compound & space group & case & method & remark & volume [Å³ per atom] & observed \\
\hline
LiPdGa6 & P4/mmm & - & MACE-MPA-0 (machine-learned potential) & doubtful: it relaxed to a cell whose proportions differ from the given one's by over 8% & 19 & - \\
beta-lithium sulfate & P2$_{1}$/c, no. 14 & - & r2SCAN+D3(BJ) & - & 11 & volume = 11.70 Å³/atom (diffraction) \\
delta-molybdenum mononitride & P6$_{3}$mc, no. 186 & -2% biaxial strain parallel to (0001) & PET-OMAD-S (machine-learned potential) & - & 10 & unstrained MoN (P63mc): volume = 10.01 Å³/atom (diffraction) \\
tin(IV) iodide (SnI$_{4}$) & P2/c, no. 13 & - & PBE+D3(BJ) & - & 39 & SnI4 (Pa-3): volume = 46.07 Å³/atom (diffraction) \\
WRu & P-6m2, no. 187 & - & PBE & - & 15 & - \\
B8 barium oxide & - & - & PBE+D3(BJ) & - & 21 & - \\
Ti & P6/mmm & - & PBE & - & 17 & Ti (P63/mmc): volume = 17.66 Å³/atom (diffraction) \\
NiCoAl & F-43m, no. 216 & - & PBE & - & 14 & - \\
CdZn$_{3}$O$_{4}$ & Amm2, no. 38 & -1% biaxial strain parallel to (001) & PET-OMAD-S (machine-learned potential) & - & 13 & - \\
Hf$_{3}$ZrS$_{8}$ & C2/m, no. 12 & uniaxial strain ε = +3% along [001] & CHGNet 0.3.0+D3(BJ) (machine-learned potential) & - & 22 & - \\
Co4CrSbO8 & C2/m & - & PBE+U & - & 11 & - \\
wurtzite cadmium sulphide & P6$_{3}$mc, no. 186 & - & PBEsol & - & 25 & volume = 25.12 Å³/atom (diffraction) \\
Ruddlesden-Popper strontium orthotitanate & - & - & WC & - & 13 & volume = 13.58 Å³/atom (diffraction) \\
Si$_{3}$Sn & P-4m2, no. 115 & - & r2SCAN & - & 23 & - \\
PbSi & Pm-3m & - & PBE & - & 24 & - \\
RuIr$_{5}$ & C2/m, no. 12 & uniaxial strain ε = -3.6% along [001] & LDA & - & 14 & - \\
Pb7S6Se & C2/m & +1% uniaxial strain along [001] & PBE & - & 28 & - \\
Ga$_{3}$Te & Fm-3m, no. 225 & - & PET-OMat-S (machine-learned potential) & - & 24 & - \\
Nb$_{3}$Mo$_{5}$N$_{8}$ & Cm, no. 8 & - & PBE & - & 10 & - \\
K$_{3}$NbO$_{8}$ & I-42m, no. 121 & - & r2SCAN & - & 15 & - \\
LaScHf$_{2}$O$_{7}$ & C2/c, no. 15 & C2 ordering, 33% unlike pairs & revPBE & - & 17 & - \\
NaMnAs & P4/nmm, no. 129 & - & PBEsol & - & 19 & volume = 20.87 Å³/atom (diffraction) \\
SrSc$_{2}$SnO$_{6}$ & R32, no. 155 & - & SevenNet-0 (machine-learned potential) & - & 13 & - \\
Ga$_{5}$P$_{4}$As & Imm2, no. 44 & - & GFN1-xTB (tight binding) & - & 23 & - \\